Simulation summary

Crystal  Space group  Case  Functional  Remark  Result  experimental value
YNaO2  P6_3/mmc  +1% uniaxial strain along [11-20]  DFT-r2SCAN  without LO-TO splitting  highest phonon wavenumber at q = 0 (without LO–TO splitting) 530 cm⁻¹  -
SbO2At  Cmcm  +2% biaxial strain in the (001) plane  HSE06+D3(BJ)  -  near-Fermi-level density of states (DOS, window half-width ≈ 0.2 eV) 0.193 states/eV per atom; elastic strain energy 10.63 meV atom⁻¹; average of the two in-plane principal stresses (tension taken as positive) 4.250 GPa  -
Sn2Ag2Ni  P-6m2  -  DFT-r2SCAN  -  average volume per atom 19.1 Å3/atom  -
NiCo5Pt2Ge4  Fmm2  -  MACE-MPA-0 (machine-learned potential)  -  highest zone-center phonon frequency of the computed cell 308.2 cm⁻¹; mixing enthalpy with respect to P4mm PtNi3Ge2 and P4mm PtCo3Ge2 0.876 meV atom⁻¹  -
CaGeTe2  R-3m  -  PET-OMat-S (machine-learned potential)  -  average volume per atom 30.3 Å3/atom  -
Zn3YSb3  P6_3/mmc  -  DFT-HSE06  -  ρ 5.821 g/cc; nearest-neighbor distance averaged over all atoms 2.729 Å; lattice constant a 4.433 Å; c-axis lattice parameter 21.81 Å; mean distance between the Sb site and its first-shell neighbors 2.674 Å  -
VHf3C2N2  P4mm  -  SCAN  doubtful: the run may have ended in a false, metastable or unconverged electronic or spin state  near-Fermi-level density of states (DOS, window half-width ≈ 0.2 eV) 0.419 states/eV per atom; maximum site-projected spin moment 0.021 μB  -
Cd2MgBeTe4  P-42m  -1.6% biaxial strain in the (001) plane  DFT-r2SCAN  -  calculated minimum direct energy gap 2.019 eV  -
ZnSc2La  P4mm  -  PET-OMat-S (machine-learned potential)  -  average volume per atom 25.3 Å3/atom  -
SnCoFeCr  F-43m  -  DFT-PBEsol  -  near-Fermi-level density of states (DOS, window half-width ≈ 0.2 eV) 0.840 states/eV per atom; Fermi-surface average of vF 1.396 10⁵ m/s; spin polarization around the Fermi energy 93.18 %; Voigt–Reuss–Hill shear modulus 59.69 GPa; Hill-averaged Young's modulus 163.2 GPa; single-crystal elastic constant C11 236.0 GPa  -
SrZnGaGe2  I-4m2  -  DFT-HSE06  without LO-TO splitting  highest phonon wavenumber at q = 0 (without LO–TO splitting) 224 cm⁻¹  -
Al3BAs4  R3m  -  DFT-PBEsol  -  average volume per atom 20.6 Å3/atom  -
Na2CdPbO4  I-42m  -  DFT (LDA)  -  average volume per atom 16.1 Å3/atom  -
V4WC4  I4/m  -  DFT-PBEsol  -  near-Fermi-level density of states (DOS, window half-width ≈ 0.2 eV) 0.474 states/eV per atom; Voigt–Reuss–Hill shear modulus 189.8 GPa; Hill-averaged Young's modulus 466.6 GPa; single-crystal elastic constant C11 594.8 GPa; single-crystal elastic constant C12 131.2 GPa; single-crystal elastic constant C13 126.8 GPa  -
Ag2CsI3  Immm  -  DFT-PBEsol  -  E_form -0.80 eV/atom  -
GaAlNa2Te4  I-42m  -  DFT-PBEsol  doubtful  total (electronic + ionic) dielectric constant 16.7  -
Rh3Pt  Pmm2  -  BEEF-vdW  -  average volume per atom 14.8 Å3/atom  -
CoSn2  I4/mcm  -  BEEF-vdW  -  average volume per atom 18.8 Å3/atom  volume 18.42 Å³/atom (diffraction)
TiTa2Si2C5  P3m1  -  DFT-r2SCAN  -  average volume per atom 12.4 Å3/atom  -
Pt3Ag2Cu  P-3m1  +1% uniaxial strain along [11-20]  DFT-PBEsol  -  average volume per atom 14.9 Å3/atom  -
CsOsF6  R-3m  -  DFT-r2SCAN  -  average volume per atom 18.6 Å3/atom  -
Nb5As2P3  P-6m2  -  DFT-r2SCAN  -  calculated band gap 0.00 eV  -
Mg2SiO4  Cmc2_1  +1.2% biaxial strain in the (001) plane  DFT-PBEsol  -  frequency of the lowest Γ-point optical mode (negative values denote imaginary frequencies) 93.72 cm⁻¹; mean clamped-ion dielectric constant 3.346; zero-frequency electronic refractive index (directional average) 1.829  unstrained Mg2SiO4 (forsterite): refractive index 1.67 (at 589 nm, single value for birefringent crystal)
CdZn3O4  P-43m  -  PET-OMAD-S (machine-learned potential)  -  polycrystalline P-wave velocity 5.372 km s⁻¹; transverse acoustic velocity vT in polycrystalline form 2.308 km s⁻¹; Debye temperature from elastic wave velocities 332.2 K  -